Task: estimate the GFN1-xTB (tight binding) result for zinc-blende GaN in F-43m (ε_[001] = +2.25%, uniaxial).
Answer: V/N 13 Å^3/atom
In the lab, unstrained GaN (P63mc) shows a volume of 11.52 Å³/atom (diffraction).

Q: What does r²SCAN+D3(BJ) give for bulk Janus 3R-MoSSe?
A: The E_form is -0.9 eV per atom.

Task: estimate the DFT-LDA result for Al5Cu3Zn2 in Cm (ε_[001] = -2.4%, uniaxial).
Answer: DOS near EF (about ±0.2 eV) 0.224 states/eV per atom, energy relative to the unstrained structure 2.707 meV atom⁻¹ and longitudinal stress in uniaxial tension (+) or compression (−) -2.958 GPa

Task: estimate the r2SCAN meta-GGA result for Ag2BaHfSb4 in P4mm.
Answer: DOS near EF (about ±0.2 eV) 0.348 states/eV per atom

Task: estimate the PET-OMat-S (machine-learned potential) result for C2SiZr in R3m (remark: without LO-TO splitting).
Answer: highest optical phonon frequency at Γ 750 cm⁻¹

Task: estimate the DFT-LDA result for CaCo2O4 in Fd-3m.
Answer: mass per unit volume 5.175 g/cm3, mean nearest-neighbor separation 1.935 Å, cell length a 8.290 Å and shortest Co nearest-neighbor distance 1.905 Å

Task: estimate the PBEsol+D3 result for Sr6GaN5 in P63/mcm.
Answer: hole effective mass (harmonic mean over directions) 2.361 m_e

Task: estimate the DFT (PBE) result for CoF6FeNa2 in C2/m.
Answer: mass per unit volume 3.768 g/cm3, mean nearest-neighbor separation 2.118 Å, cell length a 10.35 Å, lattice parameter b 3.101 Å, c-axis lattice parameter 7.544 Å and ∠(a, c) of the conventional cell 90.43 degrees

Task: estimate the DFT (PBE) result for BDyNi4 in P6/mmm.
Answer: cell length a 4.962 Å and c-axis lattice parameter 6.944 Å
As measured, BDyNi4 (P6/mmm) has a = 5, c = 6.966 Å (298 K).

Q: What does WC give for CdZnSeTe in P3m1?
A: The calculated band gap is 0.0 eV.

Q: What does r²SCAN+SOC give for AlInN4Sc2 in P4/mmm?
A: The elastic modulus C33 is 338.5 GPa, the elastic modulus C44 is 161.1 GPa, the Poisson's ratio (Hill) is 0.214, the isotropic aggregate VP is 8.568 km s⁻¹, the vt (polycrystal) is 5.168 km s⁻¹ and the Debye temperature from elastic constants is 761.9 K.

Q: What does r2SCAN meta-GGA give for marcasite-type As2Ru?
A: The V/N is 17 Å^3/atom.
In the lab, it shows a volume of 16.61 Å³/atom (diffraction).

Task: estimate the DFT (PBEsol) result for Al3NPSb in P3m1 (uniaxially strained by +3% along [11-20], zero transverse strain).
Answer: DOS near EF (about ±0.2 eV) 0.255 states/eV per atom, energy relative to the unstrained structure 4.506 meV atom⁻¹ and longitudinal stress in uniaxial tension (+) or compression (−) 2.743 GPa

Q: What does PET-MAD-S 1.6 (machine-learned potential) give for AlAsIn2N2 in Imm2?
A: The VRH shear modulus G is 45.49 GPa, the E_Hill is 119.8 GPa, the Poisson's ratio (Hill) is 0.317, the Vickers hardness (empirical model) is 6.869 GPa, the isotropic aggregate VP is 5.428 km s⁻¹ and the vt (polycrystal) is 2.809 km s⁻¹.

Task: estimate the r2SCAN meta-GGA result for Hf2CN in R-3m (+3% biaxial strain in the (11-20) plane) (remark: doubtful).
Answer: energy relative to the unstrained structure 37.45 meV atom⁻¹

Task: estimate the B3LYP result for BrClLiRb in R3m.
Answer: calculated band gap 6.0 eV

Q: What does DFT (PBE) give for NbTi2Si6 in C222?
A: The cell length a is 4.764 Å, the lattice parameter b is 8.223 Å, the c-axis lattice parameter is 6.599 Å, the mass per unit volume is 4.588 g/cm3, the mean nearest-neighbor separation is 2.573 Å and the shortest center-to-vertex distance in the Si coordination polyhedron is 2.545 Å.

Q: What does DFT (PBEsol) give for face-centered cubic Ba?
A: The V/N is 59 Å^3/atom.
As measured, Ba (Im-3m) has a volume of 62.50 Å³/atom (5 K, diffraction).

Q: What does DFT (PBEsol) give for O5S5Ta4 in P-1?
A: The mass per unit volume is 4.915 g/cm3, the mean nearest-neighbor separation is 2.058 Å, the cell length a is 5.618 Å, the lattice parameter b is 6.077 Å, the c-axis lattice parameter is 10.01 Å and the avg. 1NN shell distance (Ta site) is 1.943 Å.

Task: estimate the DFT (PBEsol) result for Mg2O6SiSn in R3.
Answer: effective mass of electrons 0.37 m_e

Q: What does DFT (PBE) give for F6RbSnTl in P3m1?
A: The V/N is 18 Å^3/atom.

Q: What does DFT-LDA give for AsB6N5 in Cm?
A: The V/N is 11 Å^3/atom.

Q: What does TPSS give for WRu3O8 in Pmmm?
A: The DOS near EF (about ±0.4 eV) is 0.715 states/eV per atom.

Q: What does vdW-DF-C09 give for STaTe in P-6m2 (remark: doubtful: it includes the strain energy of another functional's geometry)?
A: The E_form is -0.8 eV per atom.